Computed values

Rb2K2Mg2SnSi (Amm2), on the lattice of Rb2K2Cd2SnSi by DFT (PBEsol) => computed band gap 0.22 eV
monoclinic PdNb$_2$Se$_4$ (C2/m) by HISS => computed band gap 0.00 eV
Ti6Al2P (P-62m) by DFT (PBEsol) => computed band gap 0.00 eV
tetragonal Au$_2$UGe$_2$ (I4/mmm) by DFT (r2SCAN) (remark: not the ground state) => computed band gap 0.00 eV
SrPbSCl2 (P2/m) by hybrid DFT (HSE06) => computed band gap 3.00 eV
orthorhombic CoMoTaTi (Imm2) by DFT (r2SCAN) => computed band gap 0.00 eV
monoclinic Zr$_3$HfSi$_2$Ge$_2$ (Pm) by rev-vdW-DF2 => computed band gap 0.00 eV
stannite-type SnCdCu$_2$Se$_4$, under +2.25% shear between [100] and [001] by DFT (PBEsol) => computed band gap 0.00 eV; vs expt.: unstrained SnCdCu2Se4 (I-42m): band gap = 0.98 eV
tetragonal PdV$_7$ (I4/mmm) by SCAN+rVV10 => computed band gap 0.00 eV
MnP-type MoAs, under +6.75% shear between [001] and [010] by WC => computed band gap 0.00 eV
monoclinic SnBa$_2$O$_2$S$_2$ (P2$_1$/m) by DFT (PBEsol) => computed band gap 2.07 eV
orthorhombic ordered Sn$_{0.1}$Ge$_{0.1}$Si$_{0.8}$ (Imm2), under uniaxial strain of -1% in the [001] direction by GFN1-xTB (tight binding) => computed band gap 0.17 eV